Computed values

W₃ZrO₈ in P-4m2
functional: PET-OMat-S (machine-learned potential)
remark: doubtful: it relaxed to a cell whose proportions differ from the given one's by over 8%
isotropic shear modulus μ (Hill approximation): 45.34 GPa
modulus of elasticity (Hill average): 124.8 GPa
elastic stiffness coefficient c11: 360.5 GPa
elastic stiffness coefficient c12: 117.7 GPa
elastic stiffness coefficient c13: 100.9 GPa
elastic stiffness coefficient c33: 213.7 GPa

Cd3Bi2S2Cl8 in C2/m
functional: PET-OMAD-S+D3(BJ) (machine-learned potential)
isotropic shear modulus μ (Hill approximation): 12.92 GPa
modulus of elasticity (Hill average): 34.60 GPa
Poisson's ratio ν_H in the Hill approximation: 0.338
isotropic aggregate V_P: 3.263 km/s
polycrystalline transverse sound velocity: 1.612 km/s
Debye temperature from elastic wave velocities: 185.4 K

MgZnSn2O6 in R3
functional: SevenNet-0 (machine-learned potential)
isotropic shear modulus μ (Hill approximation): 51.06 GPa
modulus of elasticity (Hill average): 136.9 GPa
elastic stiffness coefficient c11: 254.8 GPa
elastic stiffness coefficient c12: 124.9 GPa
elastic stiffness coefficient c13: 89.01 GPa
elastic stiffness coefficient c33: 194.2 GPa

PtTiSi₂ in P4/mmm
functional: MACE-MPA-0 (machine-learned potential)
remark: doubtful: the cell is unstable against strain in DFT
isotropic shear modulus μ (Hill approximation): 39.87 GPa
modulus of elasticity (Hill average): 112.2 GPa
elastic stiffness coefficient c11: 227.9 GPa
elastic stiffness coefficient c12: 195.0 GPa
elastic stiffness coefficient c13: 175.2 GPa
elastic stiffness coefficient c33: 273.4 GPa

fluorite titanium(IV) oxide in Fm-3m
functional: DFT (PBE)
isotropic shear modulus μ (Hill approximation): 82.92 GPa
modulus of elasticity (Hill average): 223.9 GPa
structural energy difference relative to the P3121 form: 233.5 meV atom⁻¹
Poisson's ratio ν_H in the Hill approximation: 0.350
measured: TiO2 (phase not stated): shear modulus 111.5 GPa (ceramic, pore-free), Young's modulus 284.2 GPa (ceramic, pore-free); TiO2 (rutile, P42/mnm): Poisson's ratio 0.28

Si₃C₂Ge in P3m1
functional: PET-OMat-S (machine-learned potential)
isotropic shear modulus μ (Hill approximation): 53.19 GPa
modulus of elasticity (Hill average): 140.9 GPa
elastic stiffness coefficient c11: 210.2 GPa
elastic stiffness coefficient c12: 75.94 GPa
elastic stiffness coefficient c13: 101.1 GPa
elastic stiffness coefficient c33: 231.9 GPa

ZnMg₃Si₂O₈ in Pmc2₁
functional: rigid-ion Morse (force field)
isotropic shear modulus μ (Hill approximation): 54.80 GPa
modulus of elasticity (Hill average): 143.2 GPa
Poisson's ratio ν_H in the Hill approximation: 0.307
isotropic aggregate V_P: 7.339 km/s
polycrystalline transverse sound velocity: 3.875 km/s
Debye temperature from elastic wave velocities: 589.4 K

Ga₆TiNb in C2/m
functional: PET-MAD-S 1.6 (machine-learned potential)
isotropic shear modulus μ (Hill approximation): 73.06 GPa
modulus of elasticity (Hill average): 176.1 GPa

HgS₂ in Pa-3
functional: DFT (PBEsol)
remark: doubtful: the cell is unstable against strain in DFT
isotropic shear modulus μ (Hill approximation): 16.14 GPa
modulus of elasticity (Hill average): 45.42 GPa
elastic stiffness coefficient c11: 93.98 GPa
elastic stiffness coefficient c12: 75.19 GPa
elastic stiffness coefficient c44: 23.19 GPa
Poisson's ratio ν_H in the Hill approximation: 0.407

MgTiO3 in R-3, on the lattice of MgSiO3
functional: r2SCAN meta-GGA
isotropic shear modulus μ (Hill approximation): 114.6 GPa
modulus of elasticity (Hill average): 308.9 GPa
elastic stiffness coefficient c11: 508.6 GPa
elastic stiffness coefficient c12: 317.3 GPa
elastic stiffness coefficient c13: 239.1 GPa

calcite-type gallium orthoborate
functional: r2SCAN+rVV10
isotropic shear modulus μ (Hill approximation): 119.9 GPa
modulus of elasticity (Hill average): 304.4 GPa
elastic stiffness coefficient c11: 467.4 GPa
elastic stiffness coefficient c12: 169.2 GPa
elastic stiffness coefficient c13: 117.4 GPa

Pt4SiPb3 in Pm
functional: PET-MAD-S 1.6 (machine-learned potential)
remark: doubtful: it relaxed to a cell whose proportions differ from the given one's by over 8%
isotropic shear modulus μ (Hill approximation): 23.29 GPa
modulus of elasticity (Hill average): 63.27 GPa
Poisson's ratio ν_H in the Hill approximation: 0.358
isotropic aggregate V_P: 2.717 km/s
polycrystalline transverse sound velocity: 1.276 km/s
Debye temperature from elastic wave velocities: 155.6 K

magnesium carbonate in R-3c, on the lattice of MgSiO3
functional: MACE-MPA-0 (machine-learned potential)
isotropic shear modulus μ (Hill approximation): 88.16 GPa
modulus of elasticity (Hill average): 228.0 GPa
Poisson's ratio ν_H in the Hill approximation: 0.293
isotropic aggregate V_P: 9.652 km/s
polycrystalline transverse sound velocity: 5.219 km/s
Debye temperature from elastic wave velocities: 844.7 K
measured: unstrained MgCO3 (R-3c): Debye temperature 746.8 K (single crystal, 298 K, from elastic constants, Hill average from single-crystal elastic constants, ultrasonic pulse); unstrained MgCO3 (magnesite, R-3c): shear modulus 68 GPa (single crystal, 298 K, isotropic average), Young's modulus 169.7 GPa, Poisson's ratio 0.247, longitudinal speed of sound 8.2 km/s, transverse speed of sound 4.75 km/s

wurtzite gallium mononitride
functional: DFT (PBE)
isotropic shear modulus μ (Hill approximation): 103.6 GPa
modulus of elasticity (Hill average): 258.9 GPa
elastic stiffness coefficient c11: 323.5 GPa
elastic stiffness coefficient c12: 113.9 GPa
elastic stiffness coefficient c13: 80.30 GPa
measured: shear modulus 118 GPa, Young's modulus 323 GPa (single crystal, 298 K), C11 373 GPa (wurtzite, single crystal, GaN substrate), C12 145 GPa (single crystal, 300 K), C13 106 GPa (wurtzite)

IrCoV₂Si₈ in R3m
functional: PET-OMat-S (machine-learned potential)
isotropic shear modulus μ (Hill approximation): 61.95 GPa
modulus of elasticity (Hill average): 162.0 GPa
elastic stiffness coefficient c11: 190.2 GPa
elastic stiffness coefficient c12: 122.8 GPa
elastic stiffness coefficient c13: 88.36 GPa
elastic stiffness coefficient c33: 292.2 GPa

Ta₂S₅ in Pbam
functional: MACE-MPA-0 (machine-learned potential)
isotropic shear modulus μ (Hill approximation): 14.26 GPa
modulus of elasticity (Hill average): 35.63 GPa
structural energy difference relative to the Pmm2 form: -45.30 meV atom⁻¹